Within DFT (PBEsol), the L12 PdCu$_3$(3 1 1) surface (5.5 Å slab) is found to have a surface energy γ of 1.97 J/m².
A neutral $\mathrm{H_{i}}$ center in Zr$_3$AlO (Cmcm) (30-atom host supercell) was studied in DFT (r2SCAN), where its largest host-atom relaxation distance equals 0.032 Å.
Within hybrid DFT (HSE06), Ba3SrPd2Ag6Ga8 (Fmm2) is found to have a density of states within about 0.4 eV of the Fermi energy of 0.446 states/eV per atom.
Within DFT (r2SCAN), LaIrSbO (P4/nmm) is found to have a mean atomic volume of 20.1 Å^3/atom.
A (10-10) film of WRu$_5$ (thickness ≈ 8 Å, indexed as {11-20} in the underlying hexagonal cell, Ir substituted for the outermost Ru) was studied in PBEsol+DMFT, where its largest long-lived d-shell local moment in the paramagnetic state equals 0.110 Bohr magnetons, its max. instantaneous d moment equals 1.563 Bohr magnetons and its quasiparticle mass renormalization equals 1.077.
A neutral $\mathrm{Ta_{W}}$ center (site 2 of 2) in Ti$_2$TaW$_3$N$_6$ (Pmm2) (pure-element reservoirs, 24-atom supercell) was studied in DFT (PBEsol), where its defect formation energy equals -1.70 eV.
Within DFT (r2SCAN), the MgTi$_2$C(11-20) surface (R3m) (6.1 Å slab) is found to have a work function φ of 3.28 eV.
A neutral Si vacancy (next to 2 Ge and 2 Si) in GeSi3 (Pmm2) (32-atom cell, Ge-rich) was studied in DFT (r2SCAN), where its defect formation energy equals 3.48 eV.
the TaPd$_6$Cu$_5$(0 1 0) surface (Cmmm) (11.8 Å slab) was studied in hybrid DFT (HSE06) (remark: doubtful: it includes the strain energy of another functional's geometry), where its surface energy γ equals 1.36 J/m².
A neutral $\mathrm{Ar_{i}}$ center in Ti$_8$CN$_4$ (R-3m) (pure-element reservoirs, 26-atom supercell) was studied in DFT (r2SCAN) (remark: doubtful), where its defect formation energy equals 7.68 eV.
Within DFT (PBEsol), a neutral $\mathrm{V_{Cu}}$ center in Sc$_3$HfCu$_2$ (P4/mmm) (pure-element reservoirs, 24-atom supercell) is found to have a defect formation energy of 1.21 eV.
the ordered Hf$_{0.5}$Ti$_{0.5}$N(0 0 1) surface (I4$_1$/amd) (4.4 Å slab) was studied in DFT (r2SCAN), where its mean nearest-neighbour (NN) spacing equals 2.121 Å, its film thickness (nucleus to nucleus) equals 2.342 Å and its shortest interatomic distance d$_{min}$ equals 2.112 Å.
Within r2SCAN-L, Sc$_2$Cd (Fmmm) is found to have a calculated band gap of 0.00 eV.
Within DFT (PBEsol), the USbTe(1 0 0) surface (P4/nmm) (8.5 Å slab) is found to have a density of states within about 0.2 eV of the Fermi energy of 2.606 states/eV per atom, a spin polarisation of the electronic states near the Fermi level of 87.60 % and a largest atomic spin magnetic moment of 2.332 Bohr magnetons.
Within vdW-DF3-opt1, NiBi$_2$ (Pa-3) is found to have a calculated band gap of 0.00 eV.
A $\mathrm{Co_{Fe}}$ center in Zr$_3$FeSi$_3$ (C2/m) (site fraction 1/6) was studied in DFT (r2SCAN), where its density of states within about 0.4 eV of the Fermi energy equals 0.487 states/eV per atom.
A neutral $\mathrm{V_{Sc}}$ center (6-fold site) in MgSc$_4$C$_2$S (P-6m2) (32-atom host supercell) was studied in OFR2, where its density of states within about 0.4 eV of the Fermi energy equals 0.372 states/eV per atom.
Ba$_2$RhH$_5$ (I4mm) was studied in hybrid DFT (HSE06), where its calculated band gap equals 0.83 eV.
A neutral Te-on-Pb antisite (site 7 of 7) in Pb7S5SeTe (Imm2) (28-atom cell) was studied in SCAN, where its net μ$_{spin}$ per cell equals 0.000 Bohr magnetons and its largest atomic spin magnetic moment equals 0.000 Bohr magnetons.
Neutral vanadium on the actinium site in AcZn$_2$VN$_4$ (I-42m) (32-atom host supercell) was studied in r2SCAN0, where its calculated largest energy gap near the Fermi level equals 3.261 eV, its calculated energy gap between occupied and unoccupied states equals 3.261 eV, its net μ$_{spin}$ per cell equals 2 Bohr magnetons and its largest atomic spin magnetic moment equals 1.578 Bohr magnetons.
Within HISS, the AgZn$_2$AlSe$_4$(1 0 0) surface (I-42m) (8.6 Å slab) is found to have a calculated direct band gap of 2.653 eV.
Within MS-B86bl, the SrNi$_2$Ge(11-20) surface (R-3m) (8.2 Å slab) is found to have a density of states within about 0.2 eV of the Fermi energy of 0.769 states/eV per atom.
Within hybrid DFT (HSE06), a $\mathrm{F_{O}}$ center (next to 2 Y) in BaY$_2$O$_4$ (Cmcm) (site fraction 1/16) is found to have a calculated largest energy gap near the Fermi level of 4.159 eV and a calculated energy gap between occupied and unoccupied states of 0.000 eV.
Within DFT (PBEsol), a $\mathrm{Zr_{Sc}}$ center in Sc$_6$Si$_2$C (Fm-3m) (site fraction 1/24) is found to have an energy of substitution of 0.12 eV.
Within r2SCAN+SOC, the SrLaCuSe$_3$(0 1 0) surface (P2$_1$/m) (4.1 Å slab) (remark: doubtful: it includes the strain energy of another functional's geometry) is found to have a surface energy γ of 0.56 J/m².
Within r2SCAN+SOC, a neutral Pt-on-Bi antisite (site 1 of 2) in Sr8PtBi5 (I-4) (28-atom cell) is found to have a density of states within about 0.4 eV of the Fermi energy of 0.344 states/eV per atom.
PdAu$_2$ (R-3m) was studied in r2SCAN+SOC, where its density of states within about 0.2 eV of the Fermi energy equals 0.418 states/eV per atom.
Within DFT (r2SCAN), the (11-20) surface of LaLuO3 (P3m1) (3.7 Å film) is found to have a mean nearest-neighbour (NN) spacing of 2.151 Å, a film thickness (nucleus to nucleus) of 2.582 Å and a shortest interatomic distance d$_{min}$ of 2.110 Å.
A $\mathrm{Sc_{Sn}}$ center in Sr$_2$SnO$_4$ (Cmce) (16.7% Sc substitution) was studied in DFT (LDA), where its calculated largest energy gap near the Fermi level equals 2.967 eV and its calculated energy gap between occupied and unoccupied states equals 0.000 eV. Experiment gives undoped Sr2SnO4 (Cmce) an optical gap of 4.6 eV (roughly, at an unstated temperature, by optical absorption).
ordered K$_{0.5}$Na$_{0.5}$Li$_2$AgI$_4$ (Cm) was studied in HISS, where its mean atomic volume equals 37.6 Å^3/atom.
the YbNi$_4$P$_2$(0 0 1) surface (P4$_2$/mnm) (5.3 Å slab) was studied in hybrid DFT (HSE06) (remark: doubtful: it includes the strain energy of another functional's geometry), where its surface energy γ equals 1.68 J/m².
A $\mathrm{Al_{B}}$ center (next to 1 B and 8 Fe) in Fe$_6$B$_2$Ge (Immm) (site fraction 1/8) was studied in hybrid DFT (HSE06), where its density of states within about 0.4 eV of the Fermi energy equals 0.289 states/eV per atom, its spin polarisation of the electronic states near the Fermi level equals -31.48 %, its net μ$_{spin}$ per cell equals 66.08 Bohr magnetons and its largest atomic spin magnetic moment equals 3.163 Bohr magnetons.